DFT results

With DFT-r2SCAN, we obtain for K3W4O12 (Im-3m) (at a pressure of 8 GPa) a cell volume per atom of 12 Å³/atom.

Calculations on RhCuAl2 (P4/mmm) with DFT-PBE yield a cell length a of 2.994 Å, a lattice parameter c of 6.013 Å, a calculated density of 6.792 g/cm^3 and a mean nearest-neighbor separation of 2.596 Å.

With PBE0@PBE, we obtain for Ba3B2N4 (P212121) (+2.4% biaxial strain in the (001) plane) a computed lowest direct bandgap of 4.550 eV.

Calculations on corundum-type titanium(III) oxide with LAK yield a computed energy band gap of 0.0 eV. As measured, Ti2O3 (R-3c) has a band gap of 0.1 eV (corundum, earlier experiment).